1. ordered HgS₀.₅Se₀.₅ [P-4m2]: PET-OMat-S+D3(BJ) (machine-learned potential) C44 22.94 GPa, Poisson's ratio (Hill) 0.363, polycrystalline P-wave velocity 3.078 km s⁻¹, v_t (polycrystal) 1.428 km s⁻¹, elastic-constant Debye temperature T_D 158.3 K
2. TaMoN₂ [P6₃/mmc]: MACE-MPA-0 (machine-learned potential) C44 141.0 GPa
3. Cu3Au-type ZrIr₃: GGA-PBE C44 199.6 GPa, Poisson's ratio (Hill) 0.264, polycrystalline P-wave velocity 5.188 km s⁻¹, v_t (polycrystal) 2.939 km s⁻¹, elastic-constant Debye temperature T_D 388.3 K
4. Ga₃PAs₂ [I-4m2], in the In₃PAs₂ lattice: GGA-PBE (remark: doubtful) C44 29.59 GPa, Poisson's ratio (Hill) -0.021, polycrystalline P-wave velocity 3.781 km s⁻¹, v_t (polycrystal) 2.701 km s⁻¹, elastic-constant Debye temperature T_D 284.8 K
5. fcc Cu: GGA-PBE C44 78.44 GPa [experimental value: C44 75.7 GPa (fcc)]
6. Al₄Te₂SeS [P3m1], in the Ga₄Te₂SeS lattice: PET-MAD-S 1.6+D3(BJ) (machine-learned potential) C44 12.42 GPa
7. Ba2SnPbO6 [P4/mmm]: SevenNet-l3i5 (machine-learned potential) C44 66.17 GPa, Poisson's ratio (Hill) 0.244, polycrystalline P-wave velocity 5.343 km s⁻¹, v_t (polycrystal) 3.111 km s⁻¹, elastic-constant Debye temperature T_D 410.9 K
8. SnGeSeTe [P4/mmm]: GGA-PBEsol C44 19.45 GPa, Poisson's ratio (Hill) 0.235, polycrystalline P-wave velocity 4.004 km s⁻¹, v_t (polycrystal) 2.357 km s⁻¹, elastic-constant Debye temperature T_D 257.1 K
9. Pd₃Ni₃Mn₂N₂ [P4mm]: MACE-MPA-0 (machine-learned potential) C44 39.62 GPa
10. Ga5PAs4 [I-4m2]: GFN1-xTB (tight binding) C44 38.71 GPa, Poisson's ratio (Hill) 0.276, Vickers hardness (empirical model) 4.645 GPa, polycrystalline P-wave velocity 4.572 km s⁻¹, v_t (polycrystal) 2.542 km s⁻¹, elastic-constant Debye temperature T_D 293.4 K
11. L12 Pt₃In [Pm-3m]: GGA-PBE C44 81.92 GPa, Poisson's ratio (Hill) 0.352, polycrystalline P-wave velocity 4.019 km s⁻¹, v_t (polycrystal) 1.919 km s⁻¹, elastic-constant Debye temperature T_D 251.9 K [experimental value: Debye temperature 272 K (Cu3Au type, calorimetric, extrapolated to 0 K)]
12. Cd₂Hg₅S₇ [R3m]: PET-MAD-S 1.6 (machine-learned potential) C44 10.02 GPa, Poisson's ratio (Hill) 0.400, polycrystalline P-wave velocity 3.282 km s⁻¹, v_t (polycrystal) 1.342 km s⁻¹, elastic-constant Debye temperature T_D 152.8 K
13. InGa₂SbAs₂ [P3m1]: GGA-PBEsol (remark: doubtful) C44 27.78 GPa, Poisson's ratio (Hill) 0.272, Vickers hardness (empirical model) 4.642 GPa, polycrystalline P-wave velocity 4.232 km s⁻¹, v_t (polycrystal) 2.367 km s⁻¹, elastic-constant Debye temperature T_D 263.1 K
14. Ti [Fm-3m]: GGA-PBE C44 58.74 GPa, Poisson's ratio (Hill) 0.345, polycrystalline P-wave velocity 5.840 km s⁻¹, v_t (polycrystal) 2.839 km s⁻¹, elastic-constant Debye temperature T_D 367.2 K [experimental value: Ti (P63/mmc): Poisson's ratio 0.321 (293 K), longitudinal speed of sound 6.07 km/s (polycrystal, 295 K), transverse speed of sound 3125 m/s (298 K); Ti (phase not stated): Debye temperature 420 K (mostly from low-temperature calorimetry)]
15. Ti₂Si₃C₅ [R3m]: PET-OMat-S (machine-learned potential) C44 51.74 GPa, Poisson's ratio (Hill) 0.294, polycrystalline P-wave velocity 9.257 km s⁻¹, v_t (polycrystal) 5.002 km s⁻¹, elastic-constant Debye temperature T_D 734.4 K
16. KNaSe [P4/nmm]: PET-MAD-S 1.6+D3(BJ) (machine-learned potential) C44 9.17 GPa, Poisson's ratio (Hill) 0.287, polycrystalline P-wave velocity 3.779 km s⁻¹, v_t (polycrystal) 2.066 km s⁻¹, elastic-constant Debye temperature T_D 219.7 K
17. Bi₃Sb₅ [R3m]: PET-OMat-S+D3(BJ) (machine-learned potential) C44 24.31 GPa, Poisson's ratio (Hill) 0.284, polycrystalline P-wave velocity 2.839 km s⁻¹, v_t (polycrystal) 1.561 km s⁻¹, elastic-constant Debye temperature T_D 162.9 K
18. LaHgAl₃ [I4mm]: SevenNet-0 (machine-learned potential) C44 9.53 GPa, Poisson's ratio (Hill) 0.418, polycrystalline P-wave velocity 3.781 km s⁻¹, v_t (polycrystal) 1.421 km s⁻¹, elastic-constant Debye temperature T_D 170.9 K
19. Mn₂Fe₄CdPb [R-3m]: MACE-MPA-0 (machine-learned potential) C44 27.03 GPa, Poisson's ratio (Hill) 0.389, polycrystalline P-wave velocity 3.932 km s⁻¹, v_t (polycrystal) 1.678 km s⁻¹, elastic-constant Debye temperature T_D 231.8 K
20. HfZrGe₂O₈ [I-4]: MACE-MPA-0 (machine-learned potential) C44 72.73 GPa, Poisson's ratio (Hill) 0.312, polycrystalline P-wave velocity 6.869 km s⁻¹, v_t (polycrystal) 3.591 km s⁻¹, elastic-constant Debye temperature T_D 542.5 K
21. W₂V₃C₅ [I-4m2]: PET-MAD-S 1.6 (machine-learned potential) C44 57.67 GPa, Poisson's ratio (Hill) 0.384, polycrystalline P-wave velocity 6.102 km s⁻¹, v_t (polycrystal) 2.651 km s⁻¹, elastic-constant Debye temperature T_D 389.3 K
22. CdMn₂ZnTe₄ [R3m]: SevenNet-l3i5 (machine-learned potential) C44 11.47 GPa
23. ordered In₀.₈Ga₀.₂Sb [R3m]: PET-OMAD-S (machine-learned potential) C44 18.17 GPa, Poisson's ratio (Hill) 0.288, Vickers hardness (empirical model) 3.135 GPa, polycrystalline P-wave velocity 3.513 km s⁻¹, v_t (polycrystal) 1.916 km s⁻¹, elastic-constant Debye temperature T_D 197.5 K
24. Mg₂SbBr [R3m]: PBE+D3(BJ) (remark: doubtful) C44 8.50 GPa, Poisson's ratio (Hill) 0.389
25. InAl2As2Sb [P3m1]: GGA-PBEsol C44 25.30 GPa, Poisson's ratio (Hill) 0.288, Vickers hardness (empirical model) 4.277 GPa, polycrystalline P-wave velocity 4.546 km s⁻¹, v_t (polycrystal) 2.481 km s⁻¹, elastic-constant Debye temperature T_D 276.4 K
26. CsYV₂O₆ [P4/mmm]: PET-OMat-S (machine-learned potential) C44 67.89 GPa, Poisson's ratio (Hill) 0.290, polycrystalline P-wave velocity 6.854 km s⁻¹, v_t (polycrystal) 3.727 km s⁻¹, elastic-constant Debye temperature T_D 536.4 K
27. ordered Si₀.₅Ge₀.₅ [P-6m2]: PET-MAD-S 1.6 (machine-learned potential) C44 40.85 GPa, Poisson's ratio (Hill) 0.235, Vickers hardness (empirical model) 7.435 GPa, polycrystalline P-wave velocity 6.040 km s⁻¹, v_t (polycrystal) 3.553 km s⁻¹, elastic-constant Debye temperature T_D 422.0 K
28. MgGeN₂ [R3m]: PBEsol+D3(BJ) C44 48.26 GPa
29. ordered Sn₀.₅Ge₀.₅S [P4/mmm]: GGA-PBE C44 24.44 GPa, Poisson's ratio (Hill) 0.238, polycrystalline P-wave velocity 4.773 km s⁻¹, v_t (polycrystal) 2.799 km s⁻¹, elastic-constant Debye temperature T_D 326.4 K
30. Mg₆WSO₁₂ [R-3]: PET-OMAD-S (machine-learned potential) C44 81.28 GPa, Poisson's ratio (Hill) 0.277, polycrystalline P-wave velocity 7.433 km s⁻¹, v_t (polycrystal) 4.129 km s⁻¹, elastic-constant Debye temperature T_D 632.1 K
31. ordered Mg₀.₂Zn₀.₈Te [R3m]: MACE-MPA-0+D3(BJ) (machine-learned potential) C44 14.49 GPa
32. rock-salt ZrN [Fm-3m]: GGA-PBEsol C44 124.8 GPa, Poisson's ratio (Hill) 0.249, polycrystalline P-wave velocity 8.118 km s⁻¹, v_t (polycrystal) 4.693 km s⁻¹, elastic-constant Debye temperature T_D 681.0 K [experimental value: C44 138 GPa (295 K, neutron scattering), Poisson's ratio 0.25, Debye temperature 515 K (B1, calorimetric, computed per mole of metal atoms only, low-temperature specific heat)]